Calculated properties

With PBE, we obtain for a Cu3Au-type PtNi3(111) slab (8.4 Å slab) a calculated band-gap energy of 0.0 eV.
With HSE06@PBE, we obtain for a two-dimensional (2D) nanosheet of In3TeSeS a calculated band-gap energy of 2.0 eV.
With PBE, we obtain for Sn3S2Se in Fmmm a calculated band-gap energy of 0.0 eV.
With PBE, we obtain for the (001) surface of Pd in Fm-3m (3.9 Å film) a calculated band-gap energy of 0.0 eV. Experimentally, bulk Pd (Fm-3m) has a band gap of 0 eV (a metal, no gap).
With HSE06@PBE, we obtain for a sheet of Sb2SSeTe in R3m (2 layers) a calculated band-gap energy of 0.9 eV.
With PBE, we obtain for a Co2YB2(101) slab in I4/mmm (10.0 Å slab) a calculated band-gap energy of 0.0 eV.
Calculations on Sc2InGaAl2N6 in Amm2 with r2SCAN yield a calculated band-gap energy of 1.1 eV.
With PBEsol, we obtain for Ni5PdFeMn in Amm2 a calculated band-gap energy of 0.0 eV.
With vdW-DF-C09, we obtain for a sheet of Ga3Se2S in Cm (1 layer) a calculated band-gap energy of 2.2 eV.
Calculations on a (001) film of Pt2GeSi (about 11 Å thick (on the ordered crystal's own axes)) with vdW-DF-C09 yield a calculated band-gap energy of 0.0 eV.
With PBE0@PBE, we obtain for MoWS4 in Pmmn a calculated band-gap energy of 2.1 eV. Experiment gives MoWS4 (alloy, P63/mmc) a band gap of 1.4 eV (photoluminescence at ambient conditions).
With LDA (VWN), we obtain for SrBaSb6 in P4/mmm a calculated band-gap energy of 0.0 eV.